Calculated properties

Q: What does rev-vdW-DF2 give for rhombohedral C₂GeSi₂ [R3m]?
A: The V/N is 13 Å^3/atom.

Q: What does PET-OMAD-S (machine-learned potential) give for RbYCdN2 [P222] (+2.4% biaxial strain in the (100) plane, other dimensions held)?
A: The strain energy is 7.781 meV atom⁻¹ and the mean in-plane stress σ∥ (positive = tensile) is 2.074 GPa.

Task: estimate the DFT (LDA) result for alpha-B₂Mo (remark: doubtful: differences from other cells or methods may come from unequal k-meshes, smearings or other settings; without LO-TO splitting).
Answer: maximum zone-center phonon frequency (no LO-TO splitting) 857 cm-1

Task: estimate the PET-OMat-S (machine-learned potential) result for tetragonal Li₅N₂ScTe [P4/mmm].
Answer: ΔHf -0.7 eV per atom

Q: What does DFT-PBEsol give for BaTi2HfO6 [R32]?
A: The D(E) averaged from about 0.2 eV below to about 0.2 eV above EF is 0.413 states/eV per atom, the electron spin polarization in an energy window around EF is 36.33 % and the largest atomic spin magnetic moment is 0.580 μ_B.

Q: What does DFT-PBE give for cubic BrCs₂F [Fm-3m] (remark: doubtful: it includes the strain energy of another functional's geometry)?
A: The ΔHf is -2.1 eV per atom.

Task: estimate the DFT (LDA) result for monoclinic CoNiPt₂Si₄ [Pm] (pressure: 6 GPa).
Answer: D(E) averaged from about 0.2 eV below to about 0.2 eV above EF 0.283 states/eV per atom

Q: What does DFT-PBE give for rhombohedral ordered Cd₀.₅Zn₀.₅O [R3m] (+1% [0001] uniaxial strain)?
A: The cell parameter a is 3.415 Å, the lattice parameter c is 17.40 Å, the crystal density is 5.946 g/cm³, the mean distance to the closest neighbouring atom is 2.052 Å, the shortest Zn–X distance (X in the first shell) is 1.971 Å and the longest Zn bond length in the first coordination shell is 2.069 Å.

Task: estimate the DFT (LDA) result for tetragonal HfNbO₆Pb₂ [P4/mmm].
Answer: V/N 13 Å^3/atom

Q: What does DFT-PBE give for hexagonal C₂WZr [P-6m2] ((0001) biaxial strain, ε = +2%)?
A: The D(E) averaged from about 0.2 eV below to about 0.2 eV above EF is 0.652 states/eV per atom, the average Fermi velocity is 2.905 10⁵ m/s, the strain energy is 16.93 meV atom⁻¹ and the mean in-plane stress σ∥ (positive = tensile) is 11.08 GPa.

Q: What does GW (G₀W₀@PBE) give for WO3 [P4/nmm]?
A: The calculated lowest direct band-gap energy E_dir is 1.127 eV.
In experiments on WO3 (P21/c), the smallest direct gap is 3.5 eV (direct optical gap, photoelectrochemical).

Q: What does DFT-PBEsol give for delta-NW ((11-20) biaxial strain, ε = -1.5%) (remark: without LO-TO splitting)?
A: The maximum zone-center phonon frequency (no LO-TO splitting) is 511 cm-1.

Task: estimate the PBE+D3(BJ) result for tetragonal AsCs₂I₆Li [P4/mmm].
Answer: D(E) averaged from about 0.2 eV below to about 0.2 eV above EF 0.349 states/eV per atom

Task: estimate the PBE+rVV10L result for hexagonal Ir₃LaSi₂ [P6/mmm].
Answer: D(E) averaged from about 0.2 eV below to about 0.2 eV above EF 0.319 states/eV per atom

Task: estimate the DFT-PBEsol result for tetragonal Al₂F₉Ga [P4/mmm].
Answer: θD^el 666.5 K

Task: estimate the MACE-MPA-0+D3(BJ) (machine-learned potential) result for monoclinic O₁₀SbTa₃ [Pm].
Answer: V/N 14 Å^3/atom

Task: estimate the DFT (r2SCAN) result for As4SeS [Pc] (at 1 GPa).
Answer: D(E) averaged from about 0.4 eV below to about 0.4 eV above EF 0.298 states/eV per atom

Task: estimate the DFT (LDA) result for orthorhombic Cu₃NbS₂Se₂ [Cmm2] (+1% (001) biaxial strain, out-of-plane dimension fixed).
Answer: hole conductivity effective mass (directional harmonic mean) 0.655 m₀

Task: estimate the DFT-PBE result for MnP-type WP [Pnma] (+0.75% biaxial strain in the (001) plane).
Answer: longest P bond length in the first coordination shell 2.839 Å and strain perpendicular to the (001) plane -0.582 %

Task: estimate the WC result for cubic Pd [Fm-3m].
Answer: D(E) averaged from about 0.2 eV below to about 0.2 eV above EF 2.140 states/eV per atom and average Fermi velocity 2.954 10⁵ m/s

Task: estimate the WC result for trigonal Al₂LaPb₂ [P-3m1] (remark: doubtful).
Answer: D(E) averaged from about 0.2 eV below to about 0.2 eV above EF 0.503 states/eV per atom

Task: estimate the DFT-PBEsol result for Mo2Zr2TiN5 [R-3m] (remark: doubtful: the k-mesh, or the interpolation on it, may be too coarse).
Answer: D(E) averaged from about 0.2 eV below to about 0.2 eV above EF 0.505 states/eV per atom

Q: What does DFT-PBE give for tetragonal ordered Mo₀.₅W₀.₅O₃ [P4/mmm]?
A: The lowest optical phonon frequency at Γ (imaginary shown as negative) is -413.9 cm-1.

Q: What does MACE-MPA-0 (machine-learned potential) give for BaSrHf2O6 [Cmmm]?
A: The bulk modulus K is 154 GPa.

Q: What does DFT-PBE give for monoclinic LuScSe₈Ta₂ [Cm] ((010) biaxial strain, ε = -3%)?
A: The effective mass of electrons is 0.38 m₀.

Task: estimate the PET-OMat-S (machine-learned potential) result for ilmenite-type GeMgO₃ (pressure: 3 GPa).
Answer: V/N 10 Å^3/atom
As measured, GeMgO3 (R-3) at ambient pressure has a volume of 9.67 Å³/atom (diffraction).

Task: estimate the DFT-PBEsol result for trigonal ordered Cd₀.₅Zn₀.₅Se [P3m1].
Answer: V/N 25 Å^3/atom

Task: estimate the CHGNet 0.3.0 (machine-learned potential) result for rock-salt PbTe [Fm-3m] (+1.5% uniaxial strain along [111]).
Answer: strain energy 0.318 meV atom⁻¹ and uniaxial normal stress (compression negative) 0.192 GPa

Task: estimate the HSE06@PBE result for orthorhombic Cd₂S₂SeZn [Imm2] (+3% [100] uniaxial strain).
Answer: calculated band gap 2.0 eV

Q: What does HSE06@PBE give for trigonal ordered AlTe₀.₂₅Se₀.₂₅S₀.₅ [P3m1] (pressure: 6 GPa)?
A: The calculated band gap is 0.7 eV.

Task: estimate the DFT-PBEsol result for trigonal Pt₂Rh [P-3m1].
Answer: V/N 15 Å^3/atom

Q: What does rev-vdW-DF2 give for SnGeO2 [Cmc21] (at 1.5 GPa)?
A: The effective mass of electrons is 0.37 m₀.